First-principles data

InNi$_4$U in F$\bar{4}$3m; DFT (PBEsol); density of states within about 0.4 eV of the Fermi energy 1.841 states/eV per atom
Cu$_2$TeY$_2$ in P$\bar{6}$m2, Mn incorporated on the Cu sublattice (site 2 of 2), with 25% manganese; HISS; density of states within about 0.4 eV of the Fermi energy 0.408 states/eV per atom; DOS spin polarization near E$_F$ -8.53 %; maximum local spin moment 4.312 Bohr magnetons
Nb3Rh in Pm-3n, Sc substituting for Nb, 1 in 24; HSE06 hybrid DFT; density of states within about 0.4 eV of the Fermi energy 0.517 states/eV per atom
CsK$_2$O$_4$Os in I$\bar{4}$m2; DFT-LDA; density of states within about 0.4 eV of the Fermi energy 0.516 states/eV per atom; DOS spin polarization near E$_F$ 46.29 %; maximum local spin moment 0.563 Bohr magnetons
Co$_4$MgZr in F$\bar{4}$3m, Al incorporated on the Mg sublattice, 1 in every 4 substituted; r2SCAN meta-GGA; density of states within about 0.4 eV of the Fermi energy 0.895 states/eV per atom; DOS spin polarization near E$_F$ -49.18 %; maximum local spin moment 1.660 Bohr magnetons
C$_7$Hf$_2$Nb$_2$Ta$_3$ in R$\bar{3}$m, Si incorporated on the C sublattice (next to 3 Nb and 3 Ta), with 4.76% silicon; AM05; density of states within about 0.4 eV of the Fermi energy 0.312 states/eV per atom
As$_5$In$_7$Sb$_2$ in Immm, neutral In vacancy (site 3 of 4), 28 atoms per supercell; DFT (PBEsol); density of states within about 0.4 eV of the Fermi energy 0.578 states/eV per atom
Ba2ZrRuO6 in Fm-3m, neutral Zr-on-Ba antisite, 30-atom cell; DFT-LDA; density of states within about 0.4 eV of the Fermi energy 0.404 states/eV per atom; DOS spin polarization near E$_F$ -41.11 %; net spin magnetization integrated over the cell 3.527 Bohr magnetons; maximum local spin moment 0.969 Bohr magnetons
CaIr2SiGe in P4/nmm, neutral Ge-on-Si antisite, 30-atom cell; HSE06 hybrid DFT; density of states within about 0.4 eV of the Fermi energy 0.344 states/eV per atom
Cu$_2$GeSnY$_2$ in P3m1, neutral Cu vacancy (7-fold site), 24 atoms per supercell; HSE06 hybrid DFT; density of states within about 0.4 eV of the Fermi energy 0.180 states/eV per atom
Ge$_2$Hf$_2$PdZn in Pmc2$_1$, Au incorporated on the Zn sublattice, 1 in every 4 substituted; r2SCAN meta-GGA; density of states within about 0.4 eV of the Fermi energy 0.446 states/eV per atom
ordered SrMg$_{0.25}$Zn$_{0.75}$ in I4/mmm; DFT (PBEsol); density of states within about 0.4 eV of the Fermi energy 0.747 states/eV per atom
C$_4$N$_4$TaZr$_7$ in Pm; HSE06 hybrid DFT; density of states within about 0.4 eV of the Fermi energy 0.236 states/eV per atom
Co$_4$Ni$_8$Y in C2/m, neutral Co on the Ni site (10-fold site), 26 atoms per supercell; DFT (PBEsol); density of states within about 0.4 eV of the Fermi energy 1.386 states/eV per atom; DOS spin polarization near E$_F$ -62.75 %; net spin magnetization integrated over the cell 20.98 Bohr magnetons; maximum local spin moment 1.636 Bohr magnetons
CoMnZn$_2$ in P4mm, neutral Zn on the Mn site, 32 atoms per supercell; DFT (PBEsol) (remark: doubtful: it relaxed to a cell whose proportions differ from the given one's by over 8%); density of states within about 0.4 eV of the Fermi energy 0.620 states/eV per atom; DOS spin polarization near E$_F$ 5.05 %; net spin magnetization integrated over the cell 2.371 Bohr magnetons; maximum local spin moment 2.066 Bohr magnetons
Cu$_2$MgY in Fm$\bar{3}$m, Pd incorporated on the Cu sublattice, with 12.5% palladium; rev-vdW-DF2; density of states within about 0.4 eV of the Fermi energy 0.639 states/eV per atom
LuFe4Ge2 in P42/mnm; WC; density of states within about 0.4 eV of the Fermi energy 0.861 states/eV per atom; DOS spin polarization near E$_F$ -13.48 %; maximum local spin moment 1.024 Bohr magnetons [experiment: ordered moment = 0.44 μB (for Fe, in the low-temperature orthorhombic phase, by neutron diffraction)]
InSbSn in R3m, Cd incorporated on the In sublattice (site 1 of 2), 1 in every 8 substituted; HSE06 hybrid DFT; density of states within about 0.4 eV of the Fermi energy 0.339 states/eV per atom
CoIr$_2$Ru in I$\bar{4}$m2; HISS; density of states within about 0.4 eV of the Fermi energy 0.712 states/eV per atom
CrMo$_7$ in R$\bar{3}$m, neutral Mo on the Cr site, 32 atoms per supercell; HSE03; density of states within about 0.4 eV of the Fermi energy 0.534 states/eV per atom
6R-tantalum(IV) selenide; DFT-LDA; density of states within about 0.4 eV of the Fermi energy 0.534 states/eV per atom
Al$_{13}$Mg$_3$ in Amm2, neutral Al vacancy (site 7 of 7), 32 atoms per supercell; rSCAN (remark: doubtful: the k-mesh, or the interpolation on it, may be too coarse); density of states within about 0.4 eV of the Fermi energy 0.349 states/eV per atom
Mo$_{12}$PtSi$_3$ in Pmmm, neutral Mo vacancy (site 4 of 5), 32 atoms per supercell; HSE06 hybrid DFT; density of states within about 0.4 eV of the Fermi energy 0.493 states/eV per atom
Au2AgSn in P4/mmm, neutral Au vacancy, 32-atom cell; TM; density of states within about 0.4 eV of the Fermi energy 0.321 states/eV per atom